| formula | symmetry | system | theory | cell volume per atom [Å3/atom] | measured |
|---|---|---|---|---|---|
| La2FeScO6 | P4/mmm | at 3 GPa | PET-OMat-S (machine-learned potential) | 12.5 | - |
| MgCdCo4O6 | P3m1, No. 156 | (0001) plane strained biaxially by +0.75% | DFT-PBE | 12.7 | - |
| c-boron monophosphide | - | - | DFT (LDA) | 11.3 | volume 11.77 Å³/atom (diffraction) |
| PbHgSeTe | Pmm2, No. 25 | - | PET-OMat-S (machine-learned potential) | 38.9 | - |